First-principles data

Compound	Space group	Case	Theory	Average volume per atom [Å3/atom]	expt.
NiV$_{2}$Si$_{2}$	P4/mbm	-	hybrid DFT (HSE06)	12	-
Rb$_{4}$HClBr$_{2}$	P2/m	-	r2SCAN+D4	37	-
SnSe2	R-3m	at 4.5 GPa	vdW-DF3-opt1	24	SnSe2 (P-3m1) at ambient pressure: volume 25.64 Å³/atom (diffraction)
C$_{5}$N$_{4}$	R3c	-	r2SCAN+D3(BJ)	14	-
silver lanthanum molybdate	I$\bar{4}$	under biaxial strain of +3% in the (001) plane	SevenNet-l3i5 (machine-learned potential)	15	-
Pd3Cu	Pm-3m	-	DFT (PBEsol)	14	-
AgNi$_{4}$	C2/m	-	DFT (PBEsol)	12	-
RbLiZnSe2	I-4m2	-	DFT (r2SCAN)	24	-